Computed values

According to SCAN+rVV10, NiRe2O8 in P-3m1 (+3% biaxial strain in the (0001) plane, other dimensions held) has a net magnetic moment μ of 0.2 μ_B/atom.
According to r²SCAN+SOC, Pb₆Se₅Te in C2/m (remark: doubtful: it includes the strain energy of another functional's geometry) has an enthalpy of formation of -0.5 eV per atom.
According to PET-MAD-S 1.6 (machine-learned potential), CaRu₂Ga₃ in P6/mmm has an elastic stiffness coefficient c44 of 79.51 GPa, a Poisson's ratio from the Hill-averaged bulk and shear moduli of 0.281, a longitudinal wave velocity of the polycrystalline aggregate of 5.215 km/s, a polycrystalline shear wave velocity of 2.877 km/s and a θ_D^el of 368.7 K.
According to r²SCAN+D3(BJ), KAgO₂ in C2/c (remark: without LO-TO splitting) has a highest optical phonon frequency at Γ of 599 cm^-1.
At the r²SCAN+D4 level, Cu₆ZnAl in P6̄m2 shows an enthalpy of formation of -0.1 eV per atom.
According to OFR2, Be3CdZn2Te6 in P3m1 has a theoretical E_g of 1.5 eV.
At the r²SCAN+rVV10+SOC level, TaW₃ in P4/nmm shows an enthalpy of formation of -0.1 eV per atom.
At the optPBE-vdW level, Sn₂STeSe₂ in Cm (remark: without LO-TO splitting) shows a highest optical phonon frequency at Γ of 322 cm^-1.
According to SCAN, NaAg2Cl3 in Immm (remark: doubtful: it includes the strain energy of another functional's geometry) has an enthalpy of formation of -1.0 eV per atom.
According to PBE0, Ga₃AlO₆ in R3̄ has a theoretical E_g of 5.6 eV. As measured, Al0.5Ga1.5O3 (alloy, monoclinic beta, C2/m) has a band gap of 5.15 eV (film, XPS energy loss onset).
According to r²SCAN+SOC, Ca₂InGaN₂ in P4mm (under 3 GPa) has a density of states within about 0.2 eV of the Fermi energy of 0.129 states/eV per atom.
At the rev-vdW-DF2 level, InTe in R3̄m shows a mean atomic volume of 36 Å3/atom. Measurements on InTe (Fm-3m) find a volume of 29.22 Å³/atom (diffraction).